{"compound": "PbSnGe₂Se₄", "space_group": "Pm, no. 6", "system": "biaxial ε∥ = +0.75%, (001) plane", "method": "rVV10", "directional harmonic mean hole mass ⟨1/mh*⟩⁻¹ [m₀]": 0.396, "strain energy Es [meV per atom]": 0.698, "mean biaxial stress (tension positive) [GPa]": 0.575}
{"compound": "manganese ruthenium germanide (Mn₃Ru₂Ge₃)", "space_group": "Cmcm, no. 63", "method": "DFT-PBE", "lattice constant a [angstrom]": 3.979, "length of lattice vector b [angstrom]": 10.20, "unit-cell parameter c [angstrom]": 12.26}
{"compound": "sodium antimonide (NaSb₂)", "space_group": "Fd3̄m, no. 227", "method": "PET-OMAD-S (machine-learned potential)", "bulk modulus K [GPa]": 39}
{"compound": "GeSnO₃", "space_group": "Pm3̄m, no. 221", "method": "SevenNet-l3i5 (machine-learned potential)", "Voigt–Reuss–Hill shear modulus [GPa]": 65.26, "E_Hill [GPa]": 173.9, "elastic constant C11 [GPa]": 294.8, "elastic constant C12 [GPa]": 111.8, "elastic constant C44 [GPa]": 51.91, "isotropic Poisson ratio (VRH)": 0.332}
{"compound": "SnCSi", "space_group": "Pm, no. 6", "method": "DFT-PBE", "mass per unit volume [g/cm³]": 4.869, "avg. NN distance rNN [angstrom]": 2.003, "lattice constant a [angstrom]": 6.104, "length of lattice vector b [angstrom]": 3.303, "unit-cell parameter c [angstrom]": 10.76, "interaxial angle β in the conventional cell [degrees]": 93.05}
{"compound": "yttrium scandium nitride (Y₃Sc₄N₇)", "space_group": "Cm, no. 8", "system": "biaxial ε∥ = -2%, (001) plane", "method": "DFT-PBE", "cell volume per atom [Å^3/atom]": 13}
{"compound": "HfSn₂GeN₄", "space_group": "Cm, no. 8", "method": "HSE06@PBE", "theoretical bandgap [eV]": 1.9}
{"compound": "TaWS₃Se", "space_group": "P3m1, no. 156", "system": "fixed WReS₃Se cell", "method": "PBE+D3(BJ)", "avg. NN distance rNN [angstrom]": 2.436, "mean Ta-site bond distance (CN = 6) [angstrom]": 2.491}
{"compound": "Si₄CGe₃", "space_group": "Pm, no. 6", "system": "under uniaxial strain of +1.2% in the [001] direction", "method": "PET-MAD-S 1.6 (machine-learned potential)", "cell volume per atom [Å^3/atom]": 19}
{"compound": "SnGeSi", "space_group": "Imm2, no. 44", "system": "under uniaxial strain of +3% in the [100] direction", "method": "DFT-PBEsol", "cell volume per atom [Å^3/atom]": 26}
{"compound": "CdHgSTe", "space_group": "P3m1, no. 156", "method": "PBE+D3(BJ)", "remark": "doubtful: it includes the strain energy of another functional's geometry", "ΔEf [eV per atom]": -0.3}
{"compound": "iron oxide (Fe₂O₃)", "space_group": "R3̄c, no. 167", "system": "under uniaxial strain of +1% in the [112̄0] direction", "method": "DFT-PBE", "cell volume per atom [Å^3/atom]": 9, "experiment": "unstrained Fe2O3 (R-3c): volume = 10.06 Å³/atom (diffraction)"}
{"compound": "hexagonal Y₂O₃", "space_group": "P3̄m1, no. 164", "method": "DFT-PBEsol", "softest optical mode frequency at q = 0 (negative if unstable) [cm⁻¹]": 140.1, "average ε∞": 4.503, "long-wavelength refractive index n∞ averaged over polarisation directions": 2.122, "birefringence (ne − no)": -0.043, "experiment": "Y2O3 (Ia-3): electronic permittivity = 3.72 (square of refractive index), refractive index = 1.92 (at 589 nm)"}
{"compound": "Mn-Cu-In compound Mn₂Cu₃In", "space_group": "Cmc2₁, no. 36", "method": "DFT-PBE", "largest atomic spin magnetic moment [μB]": 3.790}
{"compound": "MgCdZn2O4", "space_group": "Pm", "method": "DFT-PBEsol", "softest optical mode frequency at q = 0 (negative if unstable) [cm⁻¹]": 64.08}
{"compound": "zinc-blende GaBi", "space_group": "F-43m", "method": "PBE+D3", "cell volume per atom [Å^3/atom]": 33}